HfIr2 [Fd-3m, #227] | PET-OMat-S (machine-learned potential) (remark: without LO-TO splitting) | highest-frequency Γ mode without LO–TO splitting 256 cm^-1
ZrSiTe [P4/nmm, #129], -1% uniaxial strain along [110] | PBE+D3(BJ) | mean atomic volume 20 Å³ per atom [lab value: unstrained ZrSiTe (P4/nmm): volume 21.58 Å³/atom (diffraction)]
CeRu2Si2 [I4/mmm, #139], -0.5% biaxial strain in the (001) plane | DFT (r2SCAN) (remark: without LO-TO splitting) | highest-frequency Γ mode without LO–TO splitting 398 cm^-1
MoW2S9 [Cmmm, #65], at 2 GPa | DFT (PBE) | density of states within about 0.4 eV of the Fermi energy 0.637 states/eV per atom
Co2Si [Pnma, #62] | DFT (PBE) | density of states within about 0.4 eV of the Fermi energy 0.950 states/eV per atom | spin polarization near the Fermi level -3.33 % | largest atomic spin magnetic moment 0.277 μB
Ba2CaWO6 [I4/m, #87], -1.5% biaxial strain in the (110) plane | vdW-DF | mean atomic volume 15 Å³ per atom [lab value: unstrained Ba2CaWO6 (I4/m): volume 14.76 Å³/atom (diffraction)]
PdBr2 [R-3m] | rev-vdW-DF2 | density of states within about 0.2 eV of the Fermi energy 1.638 states/eV per atom | average vF 2.326 10⁵ m/s
MgCu4Sn [F-43m] | DFT (PBEsol) (remark: doubtful) | density of states within about 0.2 eV of the Fermi energy 0.142 states/eV per atom